First-principles data

When Al8C5 (R-3m) is calculated with DFT (r2SCAN), the volume per atom is 11.9 Å^3/atom.
When Rb2NaGdCl6 (Fm-3m) is calculated with PBE+U, the volume per atom is 32.0 Å^3/atom.
We ran DFT (PBE) on WMoN2 (P3m1) and found that its volume per atom is 11.9 Å^3/atom.
We ran SevenNet-l3i5 (machine-learned potential) on Sr2ZrTiO6 (Pmm2) and found that its volume per atom is 13.8 Å^3/atom.
We ran PET-OMAD-S (machine-learned potential) on ZrW2MoN4 (P3m1) and found that its volume per atom is 10.4 Å^3/atom.
When Cs2BaPbCl6 (P4/mmm) (at 6 GPa) is calculated with DFT (PBE), the volume per atom is 33.6 Å^3/atom.
When In2Ga2Sb3P (R3m) (uniaxial strain ∥ [11-20]: +3%) is calculated with DFT (PBE), the volume per atom is 31.1 Å^3/atom.
We ran DFT (PBEsol) on Fe6CoPt (P4/mmm) and found that its volume per atom is 11.8 Å^3/atom.
We ran DFT (PBEsol) on tetragonal CaTiO3 perovskite ((001) plane strained biaxially by -2.4%) and found that its volume per atom is 10.7 Å^3/atom. In the lab, unstrained CaTiO3 (I4/mcm) shows a volume of 11.76 Å³/atom (298 K, diffraction).
We ran DFT (LDA) on RbGaO2 (Fd-3m) ((001) plane strained biaxially by -1%) and found that its volume per atom is 17.8 Å^3/atom.
When body-centered cubic Ni is calculated with DFT (PBE), the volume per atom is 11.0 Å^3/atom. Measurements on Ni (Fm-3m) find a volume of 10.94 Å³/atom (293 K, diffraction).
We ran DFT (PBEsol) on ordered Pd2Si0.5Ge0.5 (P-6m2) (external pressure of 6 GPa) and found that its volume per atom is 13.8 Å^3/atom.
When GaAs (uniaxial strain ∥ [111]: +2%) is calculated with vdW-DF-cx, the volume per atom is 23.9 Å^3/atom. Experiment gives unstrained GaAs (F-43m) a volume of 22.59 Å³/atom (diffraction).
We ran optB88-vdW on TaWS4 (P-6m2) ((0001) plane strained biaxially by -1%) and found that its volume per atom is 18.8 Å^3/atom.
We ran DFT (PBE) on Al3BN4 (P3m1) (external pressure of 6 GPa) and found that its volume per atom is 9.3 Å^3/atom.
When Sn2GeSiO8 (Cmmm) (+1.5% uniaxial strain along [010]) is calculated with DFT (PBEsol), the volume per atom is 10.5 Å^3/atom.
When BAl2AsSb2 (P3m1) is calculated with AM05, the volume per atom is 23.4 Å^3/atom.
We ran PET-MAD-S 1.6 (machine-learned potential) on Ti2WNbRu4 (Pmmm) and found that its volume per atom is 14.9 Å^3/atom.
When CuBiH4 (Cmmm) (external pressure of 1 GPa) is calculated with PBE+D3(BJ), the volume per atom is 10.8 Å^3/atom.
We ran DFT (PBE) on Co2Ag2Al3 (Cm) (-2% uniaxial strain along [001]) and found that its volume per atom is 14.6 Å^3/atom.
We ran DFT (PBE) on Cs2NaAlCl6 (Fm-3m) and found that its volume per atom is 28.4 Å^3/atom.
When RuCo2PdSi8 (Pmmm) (external pressure of 16 GPa) is calculated with DFT (r2SCAN), the volume per atom is 12.8 Å^3/atom.
When GaN (external pressure of 9 GPa) is calculated with DFT (PBE), the volume per atom is 11.2 Å^3/atom. In the lab, GaN (P63mc) at ambient pressure shows a volume of 11.52 Å³/atom (diffraction).
When RuNiSi4 (R-3m) is calculated with DFT (PBE), the volume per atom is 14.5 Å^3/atom.